[MACE-MPA-0 (machine-learned potential)] In₃AlP₃N (Pmm2, no. 25) (remark: without LO-TO splitting): highest Γ-point phonon frequency = 477 cm⁻¹
[r2SCAN+D4] MgZn₇S₆O₂ (P3m1, no. 156): effective mass of electrons = 0.21 m₀
[HSE06] α-Ti, -1% uniaxial strain along [0001]: cell volume per atom = 17.1 Å³/atom [experiment: unstrained Ti (P63/mmc): volume 17.66 Å³/atom (diffraction)]
[r²SCAN] ilmenite-type MnGeO3 (R-3): lowest q = 0 optical phonon frequency ν_opt (minus sign if imaginary) = 157.0 cm⁻¹
[SevenNet-0+D3(BJ) (machine-learned potential)] InGa₃S₂Se₄ (P1, no. 1): formation energy per atom = -0.61 eV per atom
[LDA] LaFe2 (Fd-3m): density of states N(E) averaged over approximately E_F ± 0.2 eV = 1.176 states/eV per atom, spin polarisation near the Fermi level = -38.81 %, largest single-site spin moment (m_max) = 1.689 Bohr magnetons
[HSE06] Sr₂Sn₄TeS₅ (C2, no. 5): computed bandgap = 1.37 eV
[PET-OMAD-S (machine-learned potential)] ordered Sr₀.₅Ca₀.₅O (P4/mmm, no. 123), at 2 GPa: cell volume per atom = 15.0 Å³/atom
[HSE06] Ga₂Al₄P₃Sb₃ (P3m1, no. 156): computed direct band gap = 0.286 eV
[LDA] Sb₂OSe₂ (C2/m, no. 12): formation energy per atom = -0.57 eV per atom
[r2SCAN+rVV10] VMnIrNi (Pmmm, no. 47), -1% uniaxial strain along [100] (remark: doubtful): density of states N(E) averaged over approximately E_F ± 0.2 eV = 0.790 states/eV per atom, mean magnitude of the group velocity on the Fermi surface = 3.252 10⁵ m/s, spin polarisation near the Fermi level = -33.01 %, largest single-site spin moment (m_max) = 3.343 Bohr magnetons, E_strain = 0.605 meV per atom, uniaxial stress σ (positive in tension) = -1.550 GPa
[PBEsol+DMFT] A15 Nb₃Bi: maximum long-time d-shell magnetic moment in the paramagnetic phase = 0.000 Bohr magnetons, max. instantaneous d moment = 1.744 Bohr magnetons, mass enhancement m*/m = 1.111
[PBEsol] CaAlSi (Imma): formation energy per atom = -0.39 eV per atom
[r²SCAN] ZrRuGa (Imma, no. 74): density of states N(E) averaged over approximately E_F ± 0.2 eV = 0.963 states/eV per atom, direction-averaged Drude plasma frequency = 3.831 eV, direction-averaged ρλ = 11.26 10⁻¹⁶ Ω m²
[PBEsol] RePd₂PtO₆ (Cmmm, no. 65) (remark: without LO-TO splitting): highest Γ-point phonon frequency = 619 cm⁻¹
[TM] PtNO2F6 (Cmmm): total magnetic moment per atom = 0.10 μB per atom